According to BLYP, cubic Laves phase HoRh2 has an enthalpy of formation of -0.81 eV atom⁻¹.
At the PBE level, K2PdSe10 [Pbam, no. 55] shows an enthalpy of formation of -0.40 eV atom⁻¹.
At the PBE+D3 level, stannite Cu2CoSnS4 (remark: D3 may have made this false) shows an enthalpy of formation of -0.33 eV atom⁻¹.
At the PBE0 level, SbSBr [Pnma] shows an enthalpy of formation of -0.47 eV atom⁻¹.
At the SCAN level, A15 Mo3Ga [Pm-3n] shows an enthalpy of formation of -0.19 eV atom⁻¹. When it is measured, the formation enthalpy is -66.4 kJ/mol (powder, high-temperature direct synthesis calorimetry).
At the revPBE level, zincospiroffite (Zn2Te3O8) (remark: it relaxed far from the starting structure) shows an enthalpy of formation of -1.02 eV atom⁻¹. Experiment gives it a formation enthalpy of -1722 kJ/mol (powder, 298.15 K, acid-solution calorimetry in 5 N HCl).
At the MS2 level, Hg3AsS4Br [P6_3mc, no. 186] shows an enthalpy of formation of -0.22 eV atom⁻¹.
According to PBE, CoP2 [P2_1/c, no. 14] has an enthalpy of formation of -0.57 eV atom⁻¹.
According to PBE+D3, zinc-blende CuBr has an enthalpy of formation of -0.14 eV atom⁻¹. Experimentally, it has a formation enthalpy of -25 kcal/mol (298 K).
According to BLYP, MnSn2 [I4/mcm, no. 140] has an enthalpy of formation of 0.23 eV atom⁻¹. Measurements on MnSn2 (I4/mcm) find a formation enthalpy of -27.4 kJ/mol (tetragonal, 298 K).
According to r2SCAN+rVV10, corrected for spin-orbit coupling, Zr2SnC MAX phase has an enthalpy of formation of -0.92 eV atom⁻¹.
At the PBE level, Tl2O3 [Ia-3] shows an enthalpy of formation of -0.64 eV atom⁻¹. As measured, Tl2O3 (Ia-3) has a formation enthalpy of -390 kJ/mol (298 K, Kubaschewski thermochemical tables).
According to revPBE, ε-FeSi has an enthalpy of formation of -0.46 eV atom⁻¹. When FeSi (P213) is measured, the formation enthalpy is -78.8 kJ/mol (298.15 K).
At the revPBE level, m-Li2ZrO3 shows an enthalpy of formation of -2.60 eV atom⁻¹. In the lab, it shows a formation enthalpy of -1757.3 kJ/mol, or -3.0355 eV/atom (298 K).
According to vdW-DF3-opt2, sillenite-type Bi12TiO20 has an enthalpy of formation of -1.53 eV atom⁻¹.
According to r2SCAN0, FeSi-type MnSi has an enthalpy of formation of 0.10 eV atom⁻¹. Experimentally, it has a formation enthalpy of -14.48 kcal/mol (298 K).
According to LAK, hexagonal MnPtGa has an enthalpy of formation of -0.67 eV atom⁻¹.
At the HSE06 level, Ba2In2Se5 [Pbca, no. 61] shows an enthalpy of formation of -1.45 eV atom⁻¹.
At the HSE06 level, α-InCl [P213] shows an enthalpy of formation of -0.87 eV atom⁻¹. In the lab, it shows a formation enthalpy of -186 kJ/mol (cubic).
At the BEEF-vdW level, Ag2Nb(S2)(P2S6) [Pnma, no. 62] shows an enthalpy of formation of -0.40 eV atom⁻¹.
According to optB88-vdW, farringtonite Mg3(PO4)2 [P2_1/c, no. 14] has an enthalpy of formation of -2.83 eV atom⁻¹. When it is measured, the formation enthalpy is -3780 kJ/mol, or -3.014 eV/atom (powder, 298 K, tabulated thermochemical value).
At the revPBE level, half-Heusler LiCdP [F-43m, no. 216] shows an enthalpy of formation of -0.47 eV atom⁻¹.
At the revPBE+D3 level, alpha-B6O shows an enthalpy of formation of -0.67 eV atom⁻¹.
At the PBE+D3 level, xenotime HoPO4 shows an enthalpy of formation of -3.10 eV atom⁻¹. In experiments on it, the formation enthalpy is -1972 kJ/mol (powder, 298.15 K, oxide-melt solution calorimetry).
At the r²SCAN level, rutile NiF2 shows an enthalpy of formation of -2.26 eV atom⁻¹. Measurements on it find a formation enthalpy of -652 kJ/mol (rutile).
At the revPBE level, Al2SiO4(OH)2 [Pnma, no. 62] shows an enthalpy of formation of -2.20 eV atom⁻¹.
According to SCAN, Cs3As [P6_3cm, no. 185] has an enthalpy of formation of -0.40 eV atom⁻¹.
At the r²SCAN level, zircon-type ScPO4 shows an enthalpy of formation of -3.16 eV atom⁻¹.
At the r2SCAN+rVV10 level, ZnSeO3 [Pbca, no. 61] shows an enthalpy of formation of -1.23 eV atom⁻¹. Experimentally, ZnSeO3 (phase not stated) has a formation enthalpy of -155.9 kcal/mol (298 K).
At the r2SCAN+D3 level, LiYbW2O8 [P2/c, no. 13] shows an enthalpy of formation of -2.67 eV atom⁻¹.
At the r2SCAN+D4 level, CsSc(SeO3)2 [Pnma, no. 62] shows an enthalpy of formation of -1.92 eV atom⁻¹.
At the BLYP level, Li2MoO4 [R-3] shows an enthalpy of formation of -2.40 eV atom⁻¹. As measured, Li2MoO4 (R-3) has a formation enthalpy of -1520 kJ/mol, or -2.251 eV/atom (298.15 K, National Bureau of Standards evaluation of thermochemical measurements).